Crystal, Symmetry, Case, experimental value, Theory, Computed energy gap [eV]
La2BiTe, R-3m, -, -, MVS, 0.0
HfSnS2Te2, P2/m, "isolated sheet, 2 layers", -, rev-vdW-DF2, 0.0
Ti4CoNi, Cmmm, -, -, HSE06, 0.0
ZrGeO4, I4_1/amd, "(110)-oriented surface, 11.9 Å film", -, HSE06, 5.5
LiLuNiGe, F-43m, "(110)-oriented surface, 8.7 Å film", -, HLE16, 0.0
Ca2PbSnO6, P2_1/c, "(010)-oriented surface, 11.6 Å film", -, AM05, 1.0
Li2CaI4, C2/m, "(110)-oriented surface, 8.6 Å film", -, HSE06, 4.9
Ga2AlBAs4, R3m, -, -, sX-LDA, 0.5
YMnAu4, P4/mmm, "(110) surface, 7.5 Å film", -, HSE06, 0.0
Zn2SeTe, I-42d, "(110)-oriented surface, 18.6 Å film", "bulk ZnSe0.5Te0.5 (alloy, F-43m): band gap 2.3 eV", HSE06, 2.5
LuVO4, -, "film with its surfaces parallel to the (001) planes, about 8 Å thick (on the ordered crystal's own axes), with S for the outermost O", -, HSE12s, 1.9
InGaS2, Cm, "isolated sheet, 1 layer", -, mBEEF, 2.4
InGa3N4, I-42m, "(100) surface, 11.6 Å film", "In0.25Ga0.75N (alloy, wurtzite, P63mc): band gap 2.71 eV (film, spectroscopic ellipsometry)", HISS, 1.9
MgTi5N6, C2/m, -, -, HSE06, 0.0
In3P2As, I-4m2, -, -, evGW0@r²SCAN, 0.9
Sr2Ir2Sn, C2/c, -, -, HISS, 0.0
Y3AlInN5, Imm2, -, -, WC, 0.9
V2Se3, Cm, -, -, PBEsol, 0.0
KRb4AuO2Te, P4/mmm, -, -, OFR2, 1.2
HgZnSTe, Cm, -, -, HSE06, 0.8
ZnGaBi, F-43m, "(110)-oriented surface, 4.6 Å film", -, HISS+SOC, 0.0
Ti2Nb2CN3, C2/m, "(010)-oriented surface, 7.6 Å film", -, HSEsol, 0.0
SnGePt2O8, Immm, -, -, HISS, 2.6
Ba2OsH6, Fm-3m, "(111)-oriented surface, 18.4 Å film", -, HSE06, 2.5